DFT results

According to a study of an altermagnet's splitting in HSE06 (with r2SCAN+U's k-mesh correction), Cu$_3$O$_4$Si [No. 67] (remark: from a coarse k-mesh) has a mean AM spin splitting at the HSE06 level of 0.025 eV.
According to r2SCAN, Cu$_2$Mn$_3$S$_8$Ti [No. 166] has an average volume per atom of 17.5 Å^3/atom.
According to HSE06, PaCl5 [C2/c] has a theoretical direct gap E$_g$^dir of 3.79 eV.
According to r2SCAN0, low cristobalite (O$_2$Si) has a theoretical direct gap E$_g$^dir of 8.65 eV, a crystal density of 2.31 g/cm3 and a decomposition energy (negative if stable) of -392 meV/atom. In the lab, O2Si (P41212) shows a density of 2.26 g/cm³ (cristobalite, X-ray density, phase in fly ash sintered at 1200 C, X-ray diffraction). In the lab, O2Si (P42/mnm) shows an optical gap of 8.75 eV (single crystal, 290 K, optical absorption threshold).